Computed values

HgZnCd3SeTe4 [#21] by Stillinger-Weber (force field) => transverse speed of sound in a polycrystal 1.803 km/s, elastic Debye temperature 190.2 K
Ba2TiZrO6 [P4/mmm] by r2SCAN (remark: doubtful) => mean electron mass 0.77 m_e
W [#229], Fe substitutional (FeW), 1 in 32 by PBEsol => substitution energy 0.78 eV
WTaSi4 [#12], substitutional Nb impurity at the W site (NbW), 25% Nb by r2SCAN => density of states within about 0.4 eV of the Fermi level 0.233 states/eV per atom
Sn3TiS8 [#166], substitutional As impurity at the S site (AsS) (next to 2 Sn and 1 Ti), 1 in 16 by PBEsol => lattice constant a 7.291 Å, lattice constant c 17.49 Å, mean distance from the doped site to its 3 nearest neighbours 2.725 Å, change in volume per atom 1.573 %
TiHfN2 [#10], substitutional Pb impurity at the Ti site (PbTi) (site 2 of 2), 1 in 6 by PBE (remark: doubtful) => substitution energy 7.43 eV
Li2GeO3 [Cmc21], (100) surface, 4.8 Å film by WC => electron affinity 2.14 eV
SnCs2I6 double perovskite, neutral Sn vacancy defect (VSn), 36-atom cell, from the pure elements by PBE => defect formation energy 4.95 eV
alpha-quartz SiO2 [P3121] by SevenNet-l3i5+D3(BJ) (machine-learned potential) => energy of formation -2.82 eV/atom; vs measured: formation enthalpy -910.7 kJ/mol (c II, 298.15 K, crystalline form stable below 848 K)
beta-Si3N4(0001) slab, 5.9 Å film by HSE06@PBE => electron affinity 3.41 eV; vs measured: Si3N4 (amorphous): electron affinity 2 eV
Sn2S3Te [#156], neutral S vacancy defect (VS) (site 2 of 3), 24-atom cell by LDA => density of states within about 0.4 eV of the Fermi level 0.335 states/eV per atom
AlTlF4 [#140], neutral F vacancy defect (VF) (2-fold site), 24-atom cell by PBEsol => mean outward shift of the defect site's first shell of neighbours 0.007 Å, largest shift of a host atom 0.132 Å
Bi4S3Te3 [#12], sheet, 1 layer by PBE+D3 => calculated smallest direct gap 0.771 eV; vs measured: bulk Bi2Te1.5S1.5 (alloy, R-3m): band gap 0.2 eV (ARPES at 10-80 K)
NiAs-type CrTe(11-20) slab [#194], 8.1 Å film by PBE => net moment 1.88 μB/atom
NiRuSi4(100) slab [#12], 6.2 Å film by PBEsol => mean distance to the nearest neighbour 2.329 Å, distance between the film's outermost nuclei 4.509 Å, shortest distance between two atoms 2.301 Å
NiTiSi2 [#31], substitutional Hf impurity at the Ti site (HfTi), 12.5% Hf by PBE => density of states within about 0.4 eV of the Fermi level 0.400 states/eV per atom